GGA-PBEsol gives tetragonal KLaMg2O4 in P4/mmm, No. 123 (-1.5% biaxial strain parallel to (001)) an effective mass of electrons of 0.35 mₑ. DFT-LDA predicts that rhombohedral Pb2ZrSnO6 in R3m, No. 160 (remark: doubtful) has a smallest separation between any lead atom and another atom of 2.428 angstrom. MACE-MPA-0 (machine-learned potential) gives a sheet of GaTe (-2.4% biaxial strain in its plane) (remark: without LO-TO splitting) a maximum zone-center phonon frequency (no LO-TO splitting) of 247 cm^-1. r²SCAN predicts that ZrTi3Si3Ge in Pm (remark: doubtful: it includes the strain energy of another functional's geometry) has a formation energy of -0.77 eV atom⁻¹. HSE gives a sheet of GeTe a calculated smallest valence-to-conduction band gap at the same k-point of 1.164 eV. GGA-PBE gives tetragonal LaZn2GaAs in P4/nmm, No. 129 a formation energy of -0.51 eV atom⁻¹. GW (G₀W₀@PBE) gives monoclinic SnGe3SSe3 in Pm, No. 6 (+1.5% strain applied along the [001] axis) a calculated smallest valence-to-conduction band gap at the same k-point of 1.146 eV. GGA-PBE predicts that rhombohedral barium titanate has a formation energy of -3.10 eV atom⁻¹. Experiment gives BaTiO3 (P4mm) a formation enthalpy of -1660 kJ/mol (298 K, Barin's thermochemical tables).